How well do first-principles methods describe Ni(C2H3N)2Br2·4H2O (P21/c)?

Volume. Measurements give 11.73 Å³/atom (153 K, diffraction). Calculations give 11.16 Å³/atom with r2SCAN+rVV10.